| compound | symmetry | system | theory | remark | calculated E_gap [eV] | experimental value |
|---|---|---|---|---|---|---|
| CsIBr | Cm, No. 8 | - | AM05 | - | 2.0 | - |
| Ir3Rh | Pm-3m | (111) surface, 8.8 Å film | DFT-HSE06 | - | 0.0 | - |
| nickel | R3̄m, No. 166 | - | HISS | - | 0.0 | Ni (Fm-3m): band gap = 0 eV (a metal, no gap) |
| Ca2Ni3CuSi2 | P3m1 | - | DFT-HSE06 | - | 0.0 | - |
| Ba2GeO4 | Ama2 | - | DFT-HSE06 | - | 5.3 | - |
| InAl₂Se₃ | C2/m, No. 12 | - | r2SCAN+D3(BJ) | - | 1.6 | - |
| ordered Hg₀.₅Zn₀.₅Se₀.₂₅Te₀.₇₅ | P3m1, No. 156 | (112̄0) facet, 4.4 Å thick film | HSEsol | - | 2.7 | - |
| Cu₄P₄As₃N₅ | P1, No. 1 | - | DFT-r2SCAN | - | 0.4 | - |
| AuBi | - | (001) film, about 12 Å thick, with Ag for the outermost Au | HSE12s+SOC | - | 0.0 | - |
| Fr₂VOF₅ | I4mm, No. 107 | (100) facet, 12.7 Å thick film | r2SCAN+rVV10 | - | 3.1 | - |
| TiMnIrSn | F4̄3m, No. 216 | (110) facet, 8.7 Å thick film | DFT-HSE06 | doubtful | 0.0 | - |
| Hf2ZrC2N | P3m1 | - | MS-B86bl | - | 0.0 | - |
| ordered NbTe₁.₅Se₁.₅ | Pm, No. 6 | - | r2SCAN+rVV10 | - | 0.0 | - |
| SbSeCl | P21/m | sheet, 1 layer | HSE06+D3(BJ) | - | 1.8 | - |
| SiBiTe₃ | R3̄, No. 148 | free-standing 2D crystal, 3 layers thick | DFT (LDA) | - | 0.9 | bulk SiBiTe3 (R-3): band gap = 0.25 eV (infrared absorption edge) |
| Fe5Ni6Ge | Immm | (001) surface, 15.7 Å film | DFT-HSE06 | - | 0.0 | - |